Experimentally, NiWO4 (P2/c) at ambient pressure has a volume of 10.65 Å³/atom (diffraction). We ran r2SCAN on NiWO4 (P2/c) (P = 6 GPa) and found that its V/N is 10.3 A^3/atom. We ran PBEsol on TiTa2Mo (F-43m) and found that its density of electronic states g(E) within roughly 0.2 eV on either side of the Fermi level is 1.452 states/eV per atom, its Fermi-surface average of v_F is 4.683 10⁵ m/s, its G_H is 52.22 GPa, its Young's modulus (Voigt–Reuss–Hill average) is 144.0 GPa, its structural energy difference relative to the Immm form is 57.85 meV per atom and its Poisson's ratio ν_H in the Hill approximation is 0.378. When NaLi2AcP2 (P-3m1) (uniaxially strained by +1.6% along [0001]) is calculated with HSE06, the calculated E_g (direct) is 1.830 eV, the 50th-percentile optical transition energy is 4.825 eV, the strain energy E_s is 1.337 meV per atom and the uniaxial normal stress (compression negative) is 1.383 GPa. We ran LDA on Ni9InSn2 (P4/mmm) and found that its net spin moment is 0.00 μB/atom.